At the LDA (VWN) level, rhombohedral ordered Cd$_{0.5}$Zn$_{0.5}$GeO$_{3}$ (R3, no. 146) shows a calculated band gap of 1.89 eV.
Measurements on SnO (P4/nmm) at ambient pressure find a band gap of 0.7 eV. At the PBEsol+D3(BJ) level, orthorhombic stannous oxide (Cmc2$_{1}$, no. 36) (at 2 GPa) shows a calculated band gap of 0.94 eV.
According to DFT-LDA, hexagonal AlBN$_{2}$ (P$\bar{6}$m2, no. 187) has a calculated band gap of 2.28 eV.
At the SCAN level, cubic LiPdGa$_{2}$ (Fm$\bar{3}$m, no. 225) shows a calculated band gap of 0.00 eV.
At the GGA-PBEsol level, orthorhombic WRu$_{3}$O$_{8}$ (Pmmm, no. 47) shows a calculated band gap of 0.00 eV.
At the r2SCAN+rVV10 level, tetragonal Mg$_{2}$TlInH$_{6}$ (P4/mmm, no. 123) shows a calculated band gap of 0.35 eV.
At the optB88-vdW level, orthorhombic Zn$_{3}$PAs (Cmme, no. 67) (at 16 GPa) shows a calculated band gap of 0.00 eV.
At the GGA-PBEsol level, rhombohedral LaYAlGaO$_{6}$ (R3, no. 146) (-3% biaxial strain in the (0001) plane) shows a calculated band gap of 4.78 eV.
According to HSE03, an isolated sheet of ordered In$_{0.5}$Ga$_{0.5}$Se has a calculated band gap of 2.05 eV.
As measured, unstrained MoO3 (orthorhombic alpha-MoO3, Pnma) has a band gap of 3.2 eV. At the HSE06@PBE level, epsilon-molybdenum(VI) oxide (+1.6% uniaxial strain along [010]) shows a calculated band gap of 3.30 eV.
According to RPBE, ScAlN2 (P4/mmm) (+1% uniaxial strain along [100]) has a calculated band gap of 0.79 eV.
According to DFT-LDA, SnSi3CGe3 (Cm) has a calculated band gap of 0.00 eV.
As measured, unstrained Sb2O3 (senarmontite, Fd-3m) has a band gap of 4.2 eV. At the rev-vdW-DF2 level, Sb2O3 (Fd-3m) (+0.5% biaxial strain in the (001) plane) shows a calculated band gap of 2.94 eV.
In experiments on Cu3TaS4 (P-43m), the band gap is 2.75 eV (powder, optical measurement). According to GGA-PBEsol, sulvanite-type copper tantalum sulfide has a calculated band gap of 1.89 eV.
According to HSE06@PBE, rhombohedral ordered Na$_{0.5}$Li$_{0.5}$NbO$_{3}$ (R3, no. 146) has a calculated band gap of 5.97 eV.
According to rSCAN, HfTiSe4 (R-3m) (at 6 GPa) has a calculated band gap of 0.00 eV.
According to HSE, tetragonal Ge$_{3}$HfTi$_{2}$O$_{9}$ (P4/mmm, no. 123) has a calculated band gap of 2.34 eV.
At the revPBE level, trigonal NbMoN$_{2}$ (P$\bar{3}$m1, no. 164) (-3% biaxial strain in the (0001) plane) shows a calculated band gap of 0.00 eV.
At the DFT-LDA level, orthorhombic RhCu$_{3}$ (Cmmm, no. 65) shows a calculated band gap of 0.00 eV.
At the GGA-PBEsol level, monoclinic ordered AlP$_{0.75}$As$_{0.25}$ (Cm, no. 8) (-1.2% uniaxial strain along [010]) shows a calculated band gap of 1.21 eV.
At the r²SCAN level, tetragonal Ba$_{3}$ZrTi$_{2}$O$_{9}$ (P4/mmm, no. 123) shows a calculated band gap of 2.18 eV.
According to GGA-PBE, monoclinic CdHg$_{5}$Te$_{6}$ (C2, no. 5) (+3% biaxial strain in the (001) plane, other dimensions held) has a calculated band gap of 0.70 eV.
According to HSE06@PBE, orthorhombic GeSi$_{2}$O$_{6}$ (C222, no. 21) (-1% biaxial strain in the (001) plane) has a calculated band gap of 6.41 eV.
As measured, KYS2 (R-3m) has a band gap of 4.01 eV (doped, band edge in photoluminescence excitation). At the GGA-PBE level, KYS2 (R-3m) (+1.5% biaxial strain in the (0001) plane) shows a calculated band gap of 2.45 eV.